{"formula": "zincblende boron arsenide", "xc": "LDA", "hole mass (harmonic mean over directions) [m_e]": 0.233}
{"formula": "LiPN2", "sg": "I-42d", "xc": "GGA-PBEsol", "hole mass (harmonic mean over directions) [m_e]": 1.208}
{"formula": "ordered Sc0.25Ga0.25Al0.5N", "sg": "No. 82", "xc": "GGA-PBEsol", "energy of formation [eV per atom]": -1.28}
{"formula": "Ta2NbN3", "sg": "No. 187", "xc": "LDA", "energy of formation [eV per atom]": -1.62}
{"formula": "TaGa3", "sg": "No. 221", "xc": "rSCAN", "density of states within about 0.2 eV of the Fermi level [states/eV per atom]": 0.585}
{"formula": "rock-salt LaS", "sg": "Fm-3m", "xc": "GGA-PBE", "volume [Å³ per atom]": 25.6, "experimental value": "volume = 24.24 Å³/atom (diffraction)"}
{"formula": "chalcopyrite silver gallium telluride", "xc": "PET-OMAD-S (machine-learned potential)", "elastic constant C44 [GPa]": 23.30, "highest zone-centre vibration of the computed cell [cm⁻¹]": 198.9, "Poisson's ratio (Hill average)": 0.333, "longitudinal speed of sound in a polycrystal [km/s]": 3.398, "transverse speed of sound in a polycrystal [km/s]": 1.701, "elastic Debye temperature [K]": 182.8, "experimental value": "longitudinal speed of sound = 2.99 km/s, Debye temperature = 212 K (chalcopyrite)"}
{"formula": "HfWC", "sg": "No. 156", "xc": "GGA-PBEsol", "density of states within about 0.2 eV of the Fermi level [states/eV per atom]": 0.363, "mean Fermi velocity [10⁵ m/s]": 2.261, "shear modulus (Hill average) [GPa]": 115.0, "Young's modulus (Hill average) [GPa]": 298.7, "elastic constant C11 [GPa]": 438.6, "elastic constant C12 [GPa]": 160.9}